1. ordered InTe0.25Se0.375S0.375 in P3m1, trigonal: PBE+D3(BJ) volume 29.4 Å³/atom
2. Ta2CN in Pmmn: PBE volume 11.0 Å³/atom
3. KCd4P3 in R-3m, rhombohedral, +3% biaxial strain in the (0001) plane: PET-OMAD-S (machine-learned potential) volume 24.6 Å³/atom [measured: unstrained KCd4P3 (R-3m): volume 24.20 Å³/atom (200 K, diffraction)]
4. Sn3BrI5 in P3m1: r2SCAN+rVV10 volume 39.6 Å³/atom
5. SnZrO3 in R3m, rhombohedral: SevenNet-l3i5 (machine-learned potential) volume 15.3 Å³/atom
6. CsCl-type TlCl: SCAN volume 27.9 Å³/atom [measured: volume 29.68 Å³/atom (diffraction)]
7. cubic Li3Bi: PBEsol volume 18.6 Å³/atom
8. Ga3AlP2Bi2 in Amm2: PBEsol+D3 volume 25.4 Å³/atom